First-principles data

- NaY2AgSe4 [P2/m], uniaxial strain ε = -3% along [010]: PBEsol (remark: without LO-TO splitting) top zone-centre optical mode 222 cm-1
- W2Mo2Si7Ge [I4mm], under 1.5 GPa pressure: r2SCAN volume 13.5 Å³/atom
- K5H3F2 [C2/m]: rev-vdW-DF2 volume 20.2 Å³/atom
- CoRh3Si8 [Pm-3m]: HSEsol density of states N(E) averaged over approximately EF ± 0.4 eV 0.236 states/eV per atom
- ZnAlGaSe2STe [P1]: r2SCAN electron effective mass 0.22 m_e
- V2MoS5Te [P3m1]: HISS maximum site-projected spin moment 1.400 μ_B
- Ti2Al [P6_3/mmc]: rev-vdW-DF2 volume 16.4 Å³/atom
- Ir5Pt [P4/mmm]: SevenNet-l3i5 (machine-learned potential) Voigt–Reuss–Hill shear modulus 99.64 GPa, aggregate Young's modulus Y (VRH) 270.8 GPa, C11 480.0 GPa, C12 209.4 GPa, C13 272.1 GPa, C33 416.5 GPa
- CsKNa2Se2 [P4mm]: PBEsol n_avg (long-wavelength limit, mean over directions) 2.032
- Ag2GaBO4 [I-4], +1.5% biaxial strain in (001), no Poisson relaxation: PBEsol (remark: without LO-TO splitting) top zone-centre optical mode 832 cm-1
- CaIn3 [Pm-3m]: PBEsol unit cell dimension a 4.635 Å, mass per unit volume 6.411 g cm⁻³, average nearest-neighbour interatomic distance 3.278 Å
- In4Al3P6Bi [Cm]: LDA (remark: doubtful) directional harmonic mean hole mass ⟨1/mh*⟩⁻¹ 0.149 m_e
- Hg2Ge2P3Sb [C2]: PBEsol (remark: without LO-TO splitting) top zone-centre optical mode 357 cm-1
- Au2HgSiSe4 [I-42m]: BEEF-vdW volume 27.2 Å³/atom
- scheelite-type barium tungstate [I4_1/a]: PBEsol lowest zone-center optical phonon frequency (negative if imaginary) 58.68 cm-1
- hexagonal hafnium diboride, (10-10) biaxial strain, ε = +2.25%: OFR2 volume 10.2 Å³/atom; vs measured: unstrained HfB2 (P6/mmm): volume 9.90 Å³/atom (diffraction)